Compound  Space group  Case  Method  Remark  Result  observed
MoRh  #123  -  HSE06  without LO-TO splitting  highest optical phonon frequency at Γ 195 cm⁻¹  -
CaLaAgSeTe2  Cmcm  on the lattice of SrLaAgSeTe2  PET-OMat-S (machine-learned potential)  without LO-TO splitting  highest optical phonon frequency at Γ 149 cm⁻¹  -
NiInBi  P63mc  -  PET-OMat-S (machine-learned potential)  -  heat of formation 0.1 eV atom⁻¹  -
K2S  #225  -  WC  -  volume 33 Å³/atom  volume 33.65 Å³/atom (diffraction)
NdNiSi3  #107  -  PBEsol  -  volumetric mass density 6.031 g/cm^3; average nearest-neighbor distance ⟨d_NN⟩ 2.415 Å; unit cell dimension a 4.101 Å; c lattice constant 9.406 Å; average distance from the Ni site to its 5 nearest neighbors 2.271 Å  -
Ag4SnSb  #123  (110) biaxial strain, ε = +1.5%  AM05  -  volume 20 Å³/atom  -
TiCo2Pt  P4/mmm  -2.25% biaxial strain in the (001) plane, other dimensions held  WC  -  total magnetic moment per atom 0.4 μB/atom  -
TaPd  #129  uniaxial strain ∥ [100]: -1.6%  HSE06  -  theoretical bandgap 0.0 eV  -
Ca2Mg3Pd2  C2/m  +1% biaxial strain in the (001) plane  HSE06  -  theoretical bandgap 0.0 eV  -
KMgP  #129  -  HSE06  -  theoretical E_g^dir 2.579 eV  -
ScTaO4  #119  -  PBEsol  -  conduction-band effective mass 0.48 m0  -
HgTe  #216  uniaxial strain ∥ [111]: +1%  LDA  -  elastic strain energy 0.479 meV/atom; uniaxial tensile stress (negative in compression) 0.565 GPa  -
Ca2BiNbO6  #148  -  PBEsol  -  elastic Debye temperature θ_D 454.8 K  -
1T-PtSe2  P-3m1  +2.25% shear strain between [11-20] and [0001]  r2SCAN+D3(BJ)  without LO-TO splitting  highest optical phonon frequency at Γ 228 cm⁻¹  -
CsTlPb2Cl6  R3  -  LDA  doubtful: it relaxed to a cell whose proportions differ from the given one's by over 8%; without LO-TO splitting  highest optical phonon frequency at Γ 258 cm⁻¹  -
CdI2-type SiS2  P-3m1  +0.5% uniaxial strain along [11-20]  PBEsol+D3(BJ)  -  theoretical E_g^dir 1.950 eV  -
PtTeO4  #82  -  PBEsol  doubtful: two programs disagree under PBEsol  heat of formation -0.5 eV atom⁻¹  -
CsI  #194  -  PET-OMat-S (machine-learned potential)  -  volume 61 Å³/atom  CsI (Pm-3m): volume 47.62 Å³/atom (diffraction)
ordered ZnS0.5Te0.5  #156  uniaxial strain ∥ [0001]: -1.5%  PBEsol  -  theoretical bandgap 0.3 eV  unstrained ZnS0.5Te0.5 (alloy): band gap 2.36 eV
CdMoF6  #148  -  r2SCAN  doubtful: two programs disagree under PBEsol  volume 15 Å³/atom  -
TaTi3Si2Ge2  #47  -  PBEsol  -  volume 15 Å³/atom  -
Zn4SSe2Te  Cm  -  optB88-vdW  -  conduction-band effective mass 0.10 m0  -
HfRhPt  #194  -  r2SCAN  -  ρλ along the c-axis 10.37 10⁻¹⁶ Ω m²  -
Y2TaNbO8  #3  -  PBEsol  -  heat of formation -3.3 eV atom⁻¹  -